DFT results

At the PBEsol level, TiGeSi (F222) (+1% (001) biaxial strain) shows a volume of 15 Å³/atom.
At the PBE0 level, PbLa$_{2}$TiO$_{6}$ (R$\bar{3}$) shows a computed bandgap of 4.0 eV.
At the Tersoff (force field) level, ordered Si$_{0.5}$Ge$_{0.5}$ (Imm2) (biaxially strained by +2% in the (001) plane, cell otherwise fixed) shows an E$_{strained}$ − E$_{unstrained}$ of 10.74 meV/atom and a half-trace of the in-plane stress tensor (compression negative) of 3.886 GPa.
According to PBEsol, hcp iridium (P6$_{3}$/mmc) (+1% (0001) biaxial strain) has a volume of 14 Å³/atom. Experiment gives unstrained Ir (Fm-3m) a volume of 14.15 Å³/atom (diffraction).
At the PBE level, rock salt gallium arsenide shows a compression modulus of 71 GPa. Measurements on GaAs (cubic, F-43m) find a bulk modulus of 75 GPa.
At the PW91 level, 2H-aluminum phosphide shows an elastic tensor component C$_{33}$ of 168.9 GPa and an elastic tensor component C$_{44}$ of 37.20 GPa.
According to PBE, Ca$_{2}$PtZn (Amm2) has an a-axis length of 4.351 Å, a b-axis length of 4.228 Å, a lattice parameter c of 10.81 Å, a ρ of 5.690 g cm⁻³, an average nearest-neighbor distance of 2.823 Å and a shortest Zn–X distance (X in the first shell) of 2.575 Å.
According to HSE06@PBE, zinc-blende GaP (F-43m) (-1.2% biaxial strain in the (001) plane) has a computed bandgap of 2.2 eV. Experimentally, unstrained GaP (F-43m) has a band gap of 2.2 eV.
According to MACE-MPA-0 (machine-learned potential), rock salt tin telluride (Fm$\bar{3}$m) (+1% (001) biaxial strain) has a volume of 33 Å³/atom. Experimentally, unstrained SnTe (Fm-3m) has a volume of 31.55 Å³/atom (diffraction).
At the PBEsol level, Mg$_{4}$As$_{2}$Te (P$\bar{6}$m2) shows a computed E$_{g}$^dir of 0.883 eV.
According to PBEsol, NaMg$_{14}$V (P$\bar{6}$m2) (+1.6% (0001) biaxial strain) has a volume of 23 Å³/atom.
According to PET-MAD-S 1.6 (machine-learned potential), ZrMoCS (P$\bar{6}$m2) (+0.5% (0001) biaxial strain) has an E$_{strained}$ − E$_{unstrained}$ of 0.630 meV/atom and a half-trace of the in-plane stress tensor (compression negative) of 1.425 GPa.
According to PBEsol, LaFeO3 (R-3c) has a near-Fermi-level density of states (DOS, window half-width ≈ 0.2 eV) of 0.550 states/eV per atom.
According to PBEsol, ferroelectric orthorhombic zirconia (uniaxially strained by -1.2% along [001]) has an E$_{strained}$ − E$_{unstrained}$ of 1.661 meV/atom and a stress along the uniaxial loading direction (positive for tension) of -3.627 GPa.
At the SevenNet-l3i5 (machine-learned potential) level, MoP (P-6m2) (+1.2% biaxial strain in the (0001) plane) shows an E$_{strained}$ − E$_{unstrained}$ of 3.646 meV/atom and a half-trace of the in-plane stress tensor (compression negative) of 3.315 GPa.
According to PBE, PtCu$_{2}$Al (C2/m) (under uniaxial strain of +2% in the [100] direction, other dimensions fixed) has an average nearest-neighbor distance of 2.600 Å, a shortest Al–X distance (X in the first shell) of 2.602 Å and a d$_{max}$ from Al to its first coordination shell of 2.887 Å.
According to PBEsol, rubidium chloride (Pm$\bar{3}$m) (uniaxially strained by +3.6% along [110]) has a ρ of 3.358 g cm⁻³, an average nearest-neighbor distance of 3.329 Å, a shortest Cl–X distance (X in the first shell) of 3.329 Å, a d$_{max}$ from Cl to its first coordination shell of 3.447 Å and a strain averaged over the two transverse directions of -0.882 %. In the lab, unstrained RbCl (Fm-3m) shows a density of 2.8222 g/cm³ (single crystal, 222 K).
At the r2SCAN+rVV10 level, W$_{4}$BSe (I$\bar{4}$m2) shows a computed bandgap of 0.0 eV.
At the PBEsol level, HgCd$_{2}$SeTe$_{2}$ (Imm2) shows an enthalpy of formation of -0.3 eV atom⁻¹.
According to PBE, Fe5Ni2 (C2/m) (-2.4% biaxial strain in the (001) plane) has a near-Fermi-level density of states (DOS, window half-width ≈ 0.2 eV) of 1.091 states/eV per atom, a spin polarisation near the Fermi level of -26.82 %, a maximum spin magnetic moment on a single atom of 2.574 μ_B and a half-trace of the in-plane stress tensor (compression negative) of -8.939 GPa.
At the PBEsol level, B4N3P (P3m1) (remark: without LO-TO splitting) shows a highest phonon wavenumber at q = 0 (without LO–TO splitting) of 1120 cm-1.
According to SevenNet-0+D3(BJ) (machine-learned potential), GeSi$_{2}$N$_{4}$ (Cc) (uniaxially strained by -0.8% along [100]) has an E$_{strained}$ − E$_{unstrained}$ of 0.418 meV/atom and a stress along the uniaxial loading direction (positive for tension) of -1.647 GPa.
According to PBE, NiMo2 (I4/mmm) has a volume of 14 Å³/atom.
At the PBE level, ordered In$_{0.5}$Ga$_{0.5}$P (P3m1) (+1.5% (0001) biaxial strain) shows a volume of 24 Å³/atom.